Simulation summary

Within HSE, Ge₂O₆Sn [C2/c, no. 15] is found to have a formation energy of -1.6 eV per atom.

Within r²SCAN+rVV10, HPSr₂ [P2₁/c, no. 14] is found to have a formation energy of -1.1 eV per atom.

krutaite (CuSe₂) was studied in r²SCAN, where its formation energy equals -0.1 eV per atom. In experiments on CuSe2 (Pnnm), the formation enthalpy is -43.1 kJ/mol (powder, 298.15 K, calorimetry).

MoSi2-type AlAu₂ [I4/mmm, no. 139] was studied in r²SCAN, where its formation energy equals -0.3 eV per atom. In experiments on AlAu2 (phase not stated), the formation enthalpy is -25 kcal/mol (298 K).

Within r²SCAN+U, marokite (CaMn₂O₄) is found to have a formation energy of -2.5 eV per atom.

B₁₆Co₇MgO₃₂ [C2, no. 5] was studied in r²SCAN+U, where its formation energy equals -2.3 eV per atom.

Within HSE, B₂FeO₄ [C2/c, no. 15] is found to have a formation energy of -2.2 eV per atom.

BaHfF6 [Cmme] was studied in r²SCAN, where its formation energy equals -4.2 eV per atom.